formula  symmetry  case  observed  method  result
Mg3CdZn2O6  Cm  -  -  DFT (PBEsol)  unit cell dimension a 17.32 Å; unit cell dimension b 3.307 Å; lattice parameter c 5.248 Å; calculated density 4.554 g/cc; mean distance to the closest neighbouring atom 1.984 Å; angle β between the conventional lattice vectors a and c 90.32 °
Ti2IrPtSi4  Pm  Sc substituting for Ti (site 2 of 2), 12.5% Sc  -  DFT (PBE)  unit cell dimension a 4.683 Å; unit cell dimension b 3.863 Å; lattice parameter c 6.546 Å; doped-site bond distance d_avg, averaged over the 7 nearest neighbours 2.693 Å; ΔV/V (per-atom volumes) 1.104 %
TaWAs2  Pmm2  Nb substituting for Ta, 12.5% Nb  -  r2SCAN meta-GGA  unit cell dimension a 3.379 Å; unit cell dimension b 3.395 Å; lattice parameter c 5.852 Å; doped-site bond distance d_avg, averaged over the 6 nearest neighbours 2.599 Å; ΔV/V (per-atom volumes) 0.030 %
AlSb  F-43m  -  a = 6.136 Å (sphalerite, 298 K), density = 4.26 g/cm³ (300 K)  DFT (PBEsol)  unit cell dimension a 6.157 Å; calculated density 4.232 g/cc; mean distance to the closest neighbouring atom 2.666 Å; minimum interatomic distance 2.666 Å
LiC  Immm  -  a = 3.656, b = 4.834, c = 5.442 Å (single crystal, powder X-ray diffraction, on the paper's own axes)  DFT (PBE)  unit cell dimension a 3.627 Å; unit cell dimension b 4.829 Å; lattice parameter c 5.366 Å
BaSrTi2O6  P4mm  F substituting for O (site 2 of 4), 1 in 24  -  DFT (PBE)  unit cell dimension a 3.978 Å; lattice parameter c 8.054 Å; mean shortest interatomic distance from the doping site 2.128 Å; ΔV/V (per-atom volumes) -0.830 %
SrRuO3 (SRO)  Cmcm  point defect N_O (5-fold site), 16.7% N  -  DFT (PBEsol)  unit cell dimension a 3.167 Å; unit cell dimension b 10.21 Å; lattice parameter c 7.409 Å; doped-site bond distance d_avg, averaged over the 2 nearest neighbours 1.881 Å; ΔV/V (per-atom volumes) 1.267 %
Sr2In2GaPb  P3m1  -  -  DFT (PBE)  unit cell dimension a 4.820 Å
GaAlN2  Cm  -  -  DFT (PBEsol)  unit cell dimension a 11.55 Å; unit cell dimension b 3.148 Å; lattice parameter c 5.444 Å; calculated density 4.745 g/cc; mean distance to the closest neighbouring atom 1.905 Å; angle β between the conventional lattice vectors a and c 118.1 °
ordered AlP0.5As0.5  P3m1  under +1.2% of biaxial strain in the (0001) plane  -  DFT (PBE)  unit cell dimension a 4.011 Å; lattice parameter c 6.478 Å
VMoS2Se2  P-6m2  point defect Sc_Mo, under +2.4% of biaxial strain in the (0001) plane (on the ordered crystal's own axes), 1 in 4  -  PBE+D3(BJ)  unit cell dimension a 3.284 Å; lattice parameter c 11.92 Å; doped-site bond distance d_avg, averaged over the 6 nearest neighbours 2.502 Å; ΔV/V (per-atom volumes) -1.734 %
ordered TiGa0.25Al0.75  Pmmm  -  -  DFT (PBE)  unit cell dimension a 2.825 Å; unit cell dimension b 5.637 Å; lattice parameter c 8.092 Å